Simulation summary

tantalum vanadium niobium sulfide TaVNb₂S₈, two-dimensional structure, in-plane strain: -1.2%, biaxial | DFT (PBE) (remark: doubtful) | spin polarisation of the electronic states near the Fermi level: 30.22 %
L12 PtNi₃ | DFT (LDA) | net spin moment: 0.56 μ_B/atom; vs experimental value: saturation moment per atom 0.415 μB (Cu3Au type, 0 K, ordered state)
rhombohedral zirconium(I) chloride (space group R-3m, No. 166) | r²SCAN+rVV10 | average volume per atom: 22.6 Å³/atom; vs experimental value: volume 22.37 Å³/atom (diffraction)
monoclinic cobalt nickel boride CoNiB₂ (space group P2₁/m, No. 11) | revPBE | density of states within about 0.2 eV of the Fermi energy: 0.464 states/eV per atom